Cd2GeO6Sn [R3] by GGA-PBE => effective mass of electrons 0.16 m0
HfNZr [Cmmm] by GGA-PBE => near-Fermi-level density of states (DOS, window half-width ≈ 0.2 eV) 0.462 states/eV per atom
niobium pentoxide (Nb2O5) [Cmmm], +1.6% strain along [100], no Poisson relaxation by GGA-PBEsol => mean distance to the closest neighbouring atom 1.942 Å, min. O–1NN distance 1.909 Å, longest O bond length in the first coordination shell 2.212 Å
O4S2Sn2TiZr [I4mm] by MACE-MPA-0 (machine-learned potential) => atomic volume 17 A^3/atom
Ag2BiS3 [P21/c] by GGA-PBEsol => formation energy from the elements -0.2 eV/atom
rutile niobium dioxide by CHGNet 0.3.0 (machine-learned potential) => atomic volume 12 A^3/atom; vs measured: NbO2 (I41/a): volume = 11.69 Å³/atom (diffraction)
GaInSe2 [R3m] by LAK => effective mass of electrons 0.15 m0
MoSe4W, 2D sheet, in-plane εxx = εyy = +1% by GGA-PBEsol => computed energy gap 1.5 eV